First-principles data

When Nb2MoO8 [P1] is calculated with r2SCAN, the P_s is 34.9 μC/cm2, the ferroelectric switching barrier (upper bound) is 48.3 meV per atom, the upper limit on the depth of the polar energy well is 48.3 meV per atom, the intrinsic coercive field E_c (upper bound) is 26.9 MV/cm and the energy of the nonpolar reference structure relative to the polar phase is 48.3 meV per atom.
We ran HSE06+SOC on conduction electrons in orthorhombic Hf1 S4 Sr2 [Pbam] and found that its maximum power factor divided by relaxation time at room temperature is 8.0 ×10¹⁰ W/(m K² s), its maximum power factor divided by relaxation time at 600 K is 22 ×10¹⁰ W/(m K² s) and its maximum power factor divided by relaxation time at 900 K is 35 ×10¹⁰ W/(m K² s).
We ran r2SCAN on monoclinic Bi1 Cu1 O3 [P21/c] (calculated at 300 K) and found that its frequency ω at which the normalized cumulative κ_L of 100 nm grains reaches 50% is 49 1/cm and its frequency ω at which the normalized cumulative κ_L of 100 nm grains reaches 90% is 216 1/cm.
When double perovskite Ba2YBiO6 [Fm-3m] is calculated with r2SCAN, the mean atomic volume is 15.9 Å3/atom. Experiment gives Ba2YBiO6 (Fm-3m) a volume of 15.73 Å³/atom (diffraction).